DFT results

formula & space group & case & method & remark & result & experiment \\
\hline
TiN & - & -1.2% uniaxial strain along [110] & MEAM (force field) & - & lowest optical phonon frequency at Γ (imaginary shown as negative) 535.4 cm⁻¹ & - \\
PtCaO₂ & R-3m, No. 166 & - & PBEsol & - & density of states N(E) averaged over approximately EF ± 0.2 eV 1.480 states/eV per atom; polarization-averaged intraband plasma energy 4.235 eV; intraband plasma energy for polarisation parallel to the basal plane 4.420 eV; ħω_p,c 3.837 eV; directionally averaged resistivity–mean free path product 8.893 10⁻¹⁶ Ω m²; resistivity–mean free path product in the basal plane 10.34 10⁻¹⁶ Ω m² & - \\
TiSiC₂ & R3m, No. 160 & -1% uniaxial strain along [1-100] & PBEsol & - & VRH shear modulus G 61.19 GPa; Young's modulus E in the Hill approximation 166.1 GPa; energy relative to the unstrained structure 1.123 meV/atom; uniaxial normal stress (compression negative) -2.961 GPa; VRH Poisson's ratio 0.357 & - \\
Be & P63/mmc & +1.5% biaxial strain in the (10-10) plane & PBEsol & - & volume 8.0 Å3/atom & unstrained Be (P63/mmc): volume = 8.11 Å³/atom (diffraction) \\
GaAu & P4/nmm, No. 129 & - & PBE & - & computed E_gap 0.00 eV & GaAu (B31): band gap = 0 eV (a metal, no gap) \\
ScGa₂InN₄ & Cmmm, No. 65 & - & MACE-MPA-0 (machine-learned potential) & - & formation energy per atom -0.36 eV per atom & - \\
carobbiite (KF) & - & - & LDA & - & computed E_gap 6.33 eV & band gap = 10.7 eV (rocksalt) \\
ordered Mg₀.₅Zn₀.₅Se & P-4m2, No. 115 & - & MS2 & doubtful: it includes the strain energy of another functional's geometry & mixing enthalpy with respect to F-43m ZnSe and F-43m MgSe 13.90 meV/atom & - \\
half-Heusler NbFeSb & - & - & PBEsol & - & volume 17.0 Å3/atom & - \\
body-centered tetragonal In & - & at 1 GPa & PBEsol & - & elastic stiffness coefficient c44 13.37 GPa & In (tetragonal, I4/mmm) at ambient pressure: C44 = 6.5 GPa (single crystal, 298 K, adiabatic) \\
Cu & - & +1.6% biaxial strain in the (001) plane, other dimensions held & MACE-MPA-0 (machine-learned potential) & - & energy relative to the unstrained structure 5.094 meV/atom; mean in-plane stress (negative in compression) 4.083 GPa & - \\
w-BN & - & at 7.5 GPa & PBEsol & - & direction-averaged hole mass mh (harmonic mean) 0.690 m₀; VRH shear modulus G 401.4 GPa; Young's modulus E in the Hill approximation 909.4 GPa; elastic stiffness coefficient c11 995.7 GPa; elastic stiffness coefficient c12 159.9 GPa & BN (cubic, F-43m) at ambient pressure: shear modulus = 405 GPa (polycrystal, 298 K, binderless sintered, grain size 2-12 um); BN (phase not stated) at ambient pressure: Young's modulus = 33.9 GPa (ceramic, 296 K, hot-pressed, perpendicular orientation) \\
MoCo₂Al & P4/mmm, No. 123 & on the lattice of NbCo2Al & PBEsol & - & resistivity–mean free path product in the basal plane 11.02 10⁻¹⁶ Ω m²; ρλ product along [001] 12.88 10⁻¹⁶ Ω m² & - \\
rock-salt BaO & - & at 3 GPa & PET-OMAD-S (machine-learned potential) & - & volume 20.1 Å3/atom & - \\
NaAlSi & P4/nmm & +2% biaxial strain in the (001) plane, other dimensions held & PBE & - & density of states N(E) averaged over approximately EF ± 0.2 eV 0.137 states/eV per atom & - \\
BPS₄ & I-4, No. 82 & - & PBEsol & - & elastic stiffness coefficient c13 35.90 GPa; elastic stiffness coefficient c33 67.56 GPa; elastic stiffness coefficient c44 45.53 GPa; VRH Poisson's ratio 0.208; vL (polycrystal) 5.490 km s⁻¹; S-wave velocity of the polycrystalline material 3.332 km s⁻¹ & - \\
HT-LiCoO₂ & - & - & PBE & - & computed E_gap 1.11 eV & - \\
AlNbC2 & P-6m2 & - & PET-OMAD-S (machine-learned potential) & - & lowest optical phonon frequency at Γ (imaginary shown as negative) 201.8 cm⁻¹ & - \\
ZrSiC₂ & P3m1, No. 156 & +2.4% uniaxial strain along [11-20], other dimensions held & HSE06@PBE & - & computed E_gap 1.73 eV & - \\
beta-CuI & P6₃mc, No. 186 & - & PBEsol & - & crystal density 6.025 g/cc; mean distance to the closest neighbouring atom 2.571 Å; lattice parameter along the a axis 4.190 Å; c 6.905 Å; avg. NN distance at the Cu site (4 neighbors) 2.574 Å & a = 4.31 Å (β (wurtzite), high-temperature phase, stable 402-440 C, high-temperature X-ray diffraction); CuI (F-43m): density = 5.63 g/cm³ (298 K) \\
InP & - & +1.5% biaxial strain in the (111) plane & PBEsol on HSE06 bands+SOC & - & 300 K electron mobility averaged over x, y and z 3945 cm2/V·s; mean electron mobility in the plane of strain at 300 K 3987 cm2/V·s; μn (300 K, normal to strain plane) 3863 cm2/V·s; directionally averaged hole mobility at 300 K 289.8 cm2/V·s; hole mobility at 300 K averaged over directions in the strained plane 113.7 cm2/V·s; hole mobility μh normal to the plane of strain at 300 K 642.0 cm2/V·s & InP (cubic, -43m, F-43m): electron mobility = 4600 cm²/(V s) (300 K, undoped); unstrained InP (zincblende, F-43m): hole mobility = 0.015 m²/(V s) (298 K) \\
antiperovskite Ni₃CdN & - & +3% biaxial strain in the (001) plane & PBEsol & - & volume 11.3 Å3/atom & unstrained Ni3CdN (Pm-3m): volume = 11.40 Å³/atom (diffraction) \\
TiSi₂C₃ & I-4m2, No. 119 & - & PET-OMAD-S (machine-learned potential) & - & volume 11.2 Å3/atom & - \\
B2 CoAl & Pm-3m, No. 221 & - & AM05 & - & density of states N(E) averaged over approximately EF ± 0.2 eV 0.404 states/eV per atom; Fermi velocity averaged over the Fermi surface 2.961 10⁵ m/s & - \\
GaSb & - & -3.6% biaxial strain in the (001) plane & r2SCAN & - & energy relative to the unstrained structure 22.93 meV/atom; mean in-plane stress (negative in compression) -3.794 GPa & - \\
Ti₂PtAl & P3m1, No. 156 & - & EAM (force field) & doubtful: it relaxed to a cell whose proportions differ from the given one's by over 8% & volume 16.6 Å3/atom & - \\
B2 CaCd & - & - & PET-OMAD-S (machine-learned potential) & - & bulk modulus B 36 GPa & - \\
InAl₂PAs₂ & P3m1, No. 156 & -2.25% uniaxial strain along [1-100] & PBEsol & - & ⟨ε⊥⟩ 0.620 % & - \\
Ta₂NbN₃ & P-6, No. 174 & - & r2SCAN & - & ρλ product along [001] 39.03 10⁻¹⁶ Ω m²; VRH Poisson's ratio 0.246; vL (polycrystal) 6.867 km s⁻¹; S-wave velocity of the polycrystalline material 3.984 km s⁻¹; Debye temperature from elastic constants 584.7 K & - \\
In2NAs & P-4m2 & - & PBEsol & - & Debye temperature from elastic constants 247.6 K & - \\
α-GeTe & - & +1% biaxial strain in the (0001) plane & PBEsol & - & S-wave velocity of the polycrystalline material 2.194 km s⁻¹; Debye temperature from elastic constants 242.2 K & unstrained GeTe (R3m): transverse speed of sound = 1.8 km/s (polycrystal, resonant ultrasound spectroscopy), Debye temperature = 166 K (calorimetric, from liquid-helium-range heat capacity) \\
cubic diamond (C) & - & - & LDA & - & volume 5.5 Å3/atom & volume = 5.67 Å³/atom (diffraction) \\